* AlCu (#221): PET-OMAD-S (machine-learned potential) volume 12.9 A^3/atom; vs measured: AlCu (C2/m): volume 14.03 Å³/atom (diffraction)